Computed values

With optB88-vdW, we obtain for ordered W0.5Mo0.5Te2 in P-6m2 a volume per atom of 27.3 Å3/atom.

Calculations on β-Ag2Te in P21/c with PET-OMat-S (machine-learned potential) yield a volume per atom of 23.5 Å3/atom. In the lab, it shows a volume of 22.58 Å³/atom (295 K, diffraction).

Calculations on Cu3Au-type MnZn3 with PBE (remark: not the ground state) yield a volume per atom of 14.0 Å3/atom. When MnZn3 (Pm-3m) is measured, the volume is 14.38 Å³/atom (diffraction).

With r²SCAN, we obtain for O2Si in I41/amd a calculated E_gap of 7.23 eV. When O2Si (amorphous, fused silica) is measured, the band gap is 9.0 eV (298 K).

With MACE-MPA-0 (machine-learned potential), we obtain for Nb2RuCo in P4/mmm (remark: not the ground state; without LO-TO splitting) a highest phonon wavenumber at q = 0 (without LO–TO splitting) of 207 1/cm.

Calculations on Mo2NbW in Fm-3m with PBEsol yield a second-order elastic constant C44 of 100.8 GPa, an intraband plasma frequency ωp (isotropic average) of 7.724 eV, a ⟨ρλ⟩ (orientational average) of 7.072 10⁻¹⁶ Ω m², an isotropic Poisson ratio (VRH) of 0.305, a longitudinal sound velocity vl (polycrystalline) of 5.928 km/s and a transverse elastic wave velocity in the polycrystal of 3.141 km/s.

With PBE, we obtain for Hf4O15Pb5Zr in Cmm2 a ΔEf of -2.54 eV per atom.

With PBEsol, we obtain for SnFe3Ge2 in P-6m2 (no spin) a volume per atom of 14.8 Å3/atom.

With MACE-MPA-0+D3(BJ) (machine-learned potential), we obtain for ordered Ga0.25Al0.75N in Pm (+2% biaxial strain in the (010) plane) a volume per atom of 11.0 Å3/atom.

With r²SCAN, we obtain for AlCu2InO4 in P-3m1 (+2.4% uniaxial strain along [1-100]) a calculated E_gap of 1.03 eV.

Calculations on CSi3Y5 in P63/mcm with revPBE (remark: doubtful: the average over energy may be far from the value at the Fermi level itself, and can even change the other way) yield a near-Fermi-level density of states (DOS, window half-width ≈ 0.4 eV) of 0.566 states/eV per atom.

With PBE+D3(BJ), we obtain for S4SnTi in P-3m1 (on the lattice of HfSnS4) a ⟨dNN⟩ of 2.528 Å and a mean distance d_avg of the 6 nearest atoms from the Ti site of 2.478 Å.

Calculations on FeB-type SiTi in Pnma (+1.6% uniaxial strain along [001]) with PBEsol yield a near-Fermi-level density of states (DOS, window half-width ≈ 0.2 eV) of 0.316 states/eV per atom, an E(ε) − E(0) of 3.189 meV atom⁻¹ and a uniaxial tensile stress (negative in compression) of 4.479 GPa.

Calculations on InNbO6Pb2 in P4/mmm with AM05 yield a volume per atom of 13.8 Å3/atom.

With PBEsol, we obtain for As3O14PSi2 in P1 (+2% biaxial strain in the (001) plane) an a of 4.584 Å, a unit-cell parameter b of 6.622 Å, a unit-cell edge length c of 7.291 Å, a ρ_calc of 4.157 g/cm3, a ⟨dNN⟩ of 1.665 Å and a shortest Si–neighbor distance in the first coordination shell of 1.775 Å.

With PBE, we obtain for Ga2NP in P-4m2 (-2.4% uniaxial strain along [100]) (remark: without LO-TO splitting) a highest phonon wavenumber at q = 0 (without LO–TO splitting) of 490 1/cm.

With PBE, we obtain for Li2ScTa in Pmm2 (+1.5% uniaxial strain along [100], other dimensions held) a mean Fermi velocity ⟨vF⟩ of 3.306 10⁵ m/s.

Calculations on CaNiH3 in Pm-3m with PBE yield a volume per atom of 8.8 Å3/atom. When it is measured, the volume is 8.96 Å³/atom (diffraction).

Calculations on Y2O3 in R3m with r²SCAN (remark: without LO-TO splitting) yield a highest phonon wavenumber at q = 0 (without LO–TO splitting) of 580 1/cm. Experimentally, Y2O3 (Ia-3) has a highest zone-centre phonon of 592 cm⁻¹ (powder, Raman).

Calculations on Co2MoSb4V in P-6m2 with PET-OMat-S (machine-learned potential) yield a shear modulus (VRH average) of 57.29 GPa, a polycrystalline Young's modulus (Hill) of 148.9 GPa, a second-order elastic constant C11 of 166.7 GPa, a second-order elastic constant C12 of 83.59 GPa, a second-order elastic constant C13 of 107.1 GPa and a second-order elastic constant C33 of 202.7 GPa.

Calculations on Al2AsGaInP2Sb in Pm with PBEsol (remark: doubtful: the gap is so narrow that the bands may be inverted) yield an effective mass of electrons of 0.13 m_0.

With PET-OMat-S (machine-learned potential), we obtain for La2Ge in P63/mmc a bulk modulus of 50 GPa.

With SevenNet-0 (machine-learned potential), we obtain for AlO3Sc in Imma a ΔEf of -3.23 eV per atom.

Calculations on Ti8Si5Ge3 in Pm with MACE-MPA-0 (machine-learned potential) yield a shear modulus (VRH average) of 41.37 GPa, a polycrystalline Young's modulus (Hill) of 111.1 GPa, an isotropic Poisson ratio (VRH) of 0.342, a longitudinal sound velocity vl (polycrystalline) of 5.835 km/s, a transverse elastic wave velocity in the polycrystal of 2.857 km/s and a Debye temperature (elastic) of 385.9 K.